Simulation summary

## Ag2Cs2S4Ti (C222)
WC results
computed band-gap energy: 1.5 eV
experiment: Ag2Cs2S4Ti (P42/mcm): band gap 2.44 eV (optical absorption)

## Ru2TiAl3 (Amm2)
DFT (PBEsol) results
remark: doubtful: it relaxed to a cell whose proportions differ from the given one's by over 8%
computed band-gap energy: 0.0 eV

## AsSeF (P21/m)
CAM-B3LYP results
computed band-gap energy: 4.9 eV

## CuFSrTe (P4/nmm), -1.2% uniaxial strain along [100]
HSE06 hybrid DFT results
computed band-gap energy: 2.5 eV

## rhombohedral perovskite AlLaO3, -4.5% biaxial strain in the (0001) plane, other dimensions held
HSE06 hybrid DFT results
computed band-gap energy: 4.9 eV
experiment: unstrained AlLaO3 (R-3c): band gap 5.6 eV (single crystal, optical measurement)

## BaScAgSe3 (Cmcm)
r2SCAN+D3(BJ)-ATM results
computed band-gap energy: 1.2 eV

## LiRhSnZr (F-43m)
HSE12s results
computed band-gap energy: 1.6 eV

## brookite O2Ti, +0.8% uniaxial strain along [001]
M05-2X results
computed band-gap energy: 7.4 eV
experiment: unstrained O2Ti (brookite, Pbca): band gap 3.2 eV

## CdPb2S5Sn2 (R-3m), -1.5% biaxial strain in the (0001) plane
TASK results
computed band-gap energy: 0.7 eV

## Ta3HfW2 (P4/mmm)
HSE12 results
computed band-gap energy: 0.0 eV

## Cd5PbS4Se2 (P3m1)
HSE06 hybrid DFT results
computed band-gap energy: 1.8 eV

## In8PbSn (C2/m), -2.4% biaxial strain in the (010) plane
r2SCAN meta-GGA results
computed band-gap energy: 0.0 eV

## AgO2Sr (C2/m), +2.4% uniaxial strain along [001]
DFT (PBEsol) results
computed band-gap energy: 0.7 eV

## Cu2GeSSeTe2Zn (Cm)
DFT-LDA results
computed band-gap energy: 0.0 eV

## NV2Zr (Cmmm)
rev-vdW-DF2 results
computed band-gap energy: 0.0 eV

## LiTe2S (Cm)
r2SCAN meta-GGA results
computed band-gap energy: 0.0 eV

## GeSiTi (P4/mmm), on the lattice of WGeSi
HISS+SOC results
computed band-gap energy: 0.0 eV

## Ti3Sn (Cmcm)
HSE03 results
computed band-gap energy: 0.0 eV

## Ag2O4Se (Fddd), on the lattice of Ag2SO4
GW (G₀W₀@r2SCAN) results
computed band-gap energy: 1.9 eV

## AuPd (Pmma)
N12 results
computed band-gap energy: 0.0 eV

## Co5Nb (P-62m)
r2SCAN meta-GGA results
computed band-gap energy: 0.0 eV

## Al3InS6 (Cm), +2% biaxial strain in the (001) plane
HSE06 hybrid DFT results
computed band-gap energy: 3.6 eV

## 2H-Se2W (P63/mmc)
GW (G₀W₀@PBE) results
computed band-gap energy: 1.5 eV
experiment: band gap 1.3 eV (2H, time-resolved ARPES)

## Ga2SiTe (I-42d), +1% uniaxial strain along [001]
TPSSh results
computed band-gap energy: 1.4 eV

## Heusler Fe2GaMn
HSEsol results
remark: not the ground state
computed band-gap energy: 0.0 eV

## LiMnO2 (P2/c)
HLE16 results
computed band-gap energy: 1.0 eV

## GaN4Sc2Y (R3m)
optB88-vdW results
computed band-gap energy: 0.6 eV

## MgS2 (Pa-3), -1% biaxial strain in the (001) plane
DFT (PBEsol) results
computed band-gap energy: 2.3 eV

## spinel MgSc2Se4 (Fd-3m)
r2SCAN meta-GGA results
computed band-gap energy: 1.5 eV
experiment: band gap 2.3 eV (powder, optical absorption)

## 1T-PtTe2, -0.5% uniaxial strain along [11-20]
HSE06 hybrid DFT results
computed band-gap energy: 0.0 eV
experiment: PtTe2 (layered 1T, P-3m1): band gap 0.5 eV (monolayer, scanning tunneling spectroscopy)

## CrMoTa4Ti4 (P-1), -2.4% biaxial strain in the (001) plane
HSE06 hybrid DFT results
computed band-gap energy: 0.0 eV

## Co2Mo (Immm)
BLYP results
computed band-gap energy: 0.0 eV